Calculated properties

When bismuth at the tin position (Bi(Sn)) in ordered Sn0.25Ge0.25Si0.5O2 (P2) (on 1 of 4 sublattice sites) is calculated with DD-RSH-CAM, the theoretical gap between filled and empty levels is 2.561 eV, the net spin moment of the cell is 1 μB and the largest spin moment on one atom is 0.289 μB.
We ran HSE06 on a neutral H interstitial in CsCdVCl6 (P312) (27-atom cell) and found that its theoretical gap between filled and empty levels is 0.580 eV, its net spin moment of the cell is 7 μB and its largest spin moment on one atom is 2.553 μB.
We ran r2SCAN+D3(BJ) on iodine at the selenium position (I(Se)) (site 3 of 5) in ordered Hf0.6Ti0.4Se2 (P-3m1) (on 1 of 30 sublattice sites) and found that its theoretical gap between filled and empty levels is 0.000 eV.
We ran r2SCAN+D3(BJ)-ATM on bismuth at the antimony position (Bi(Sb)) in chalcopyrite ZnSnSb2 (on 1 of 16 sublattice sites) and found that its theoretical gap between filled and empty levels is 0.086 eV.
We ran evGW@r2SCAN on Pb substituting for Bi (8-fold site) in Bi3O4Br (P4/mmm) (1 in 12) and found that its theoretical gap between filled and empty levels is 1.315 eV.
When bismuth at the tin position (Bi(Sn)) (site 3 of 3) in PbSnS2 (lead tin sulfide) (P1) (on 1 of 6 sublattice sites) is calculated with r²SCAN, the theoretical gap between filled and empty levels is 0.000 eV.
We ran vdW-DF-cx on As substituting for Te in MgHgTe2 (C2/c) (1 in 16) and found that its theoretical gap between filled and empty levels is 0.000 eV.
We ran SG4 on TiS3 (titanium sulfide) (P21/m) and found that its theoretical gap between filled and empty levels is 0.172 eV.
When a neutral fluorine monovacancy (V(F)) (site 1 of 2) in PbGe2F6 (C2/m) (simulation box of 36 atoms) is calculated with LAK, the theoretical gap between filled and empty levels is 1.405 eV.
We ran WC on Ag3AsS4 (Pmn21) and found that its theoretical gap between filled and empty levels is 0.407 eV.
When a neutral silicon monovacancy (V(Si)) (next to 2 Ge and 2 Si) in ordered Si0.5Ge0.375Sn0.125 (Cmm2) (simulation box of 32 atoms) is calculated with r²SCAN, the theoretical gap between filled and empty levels is 0.000 eV.
We ran PBEsol on a neutral lead monovacancy (V(Pb)) (site 4 of 4) in Pb7HgTe8 (lead mercury telluride) (Pmmm) (simulation box of 32 atoms) and found that its theoretical gap between filled and empty levels is 0.000 eV.
When tin at the antimony position (Sn(Sb)) (site 1 of 4) in a sheet of ordered Sb2Se1.5Te1.5 (Sn doping level: 12.5%) is calculated with HSE06, the theoretical gap between filled and empty levels is 0.000 eV.
When Ta2PTe7I2 (P1) (far pair) is calculated with OFR2, the theoretical gap between filled and empty levels is 0.094 eV.
We ran PBEsol on carbon at the aluminum position (C(Al)) in C54 RuAl2 (on 1 of 32 sublattice sites) and found that its theoretical gap between filled and empty levels is 0.000 eV and its theoretical widest gap near the Fermi level is 0.209 eV. Experiment gives undoped RuAl2 (Fddd) a band gap of 0.3 eV (polycrystal, 95% dense, Arrhenius fit of resistivity above 500 K).
We ran HSE06 on yttrium at the lanthanum position (Y(La)) (16-fold site) in La3NPSb (P21/m) (on 1 of 12 sublattice sites) and found that its theoretical gap between filled and empty levels is 0.000 eV.